rev-vdW-DF2 run on GeSi3C (space group R3m, No. 160), +3.6% (0001) biaxial strain finished: V/N = 18 Å^3/atom
DFT (PBEsol) run on MgCd2Se3 (space group Immm) finished: V/N = 22 Å^3/atom
rev-vdW-DF2 run on Ta2O5 (space group Cmmm), +0.5% biaxial strain in the (001) plane finished: V/N = 14 Å^3/atom; vs experimental value: unstrained Ta2O5 (Pmmm): volume 12.73 Å³/atom (diffraction)
MACE-MPA-0 (machine-learned potential) run on NaCaNbBiO6 (space group F-43m) finished: V/N = 15 Å^3/atom
DFT (PBE) run on tantalum tungsten silicide (TaW3Si8) (space group Immm, No. 71) finished: V/N = 14 Å^3/atom
DFT (PBE) run on ordered GaP0.6As0.4 (space group R3m, No. 160) finished: V/N = 22 Å^3/atom
DFT (PBEsol) run on anatase TiO2, at 12 gigapascals finished: V/N = 11 Å^3/atom; vs experimental value: TiO2 (I41/amd) at ambient pressure: volume 12.01 Å³/atom (diffraction)
PET-OMat-S+D3(BJ) (machine-learned potential) run on ordered Cd0.5Zn0.5O (space group P3m1, No. 156), at 20 gigapascals finished: V/N = 12 Å^3/atom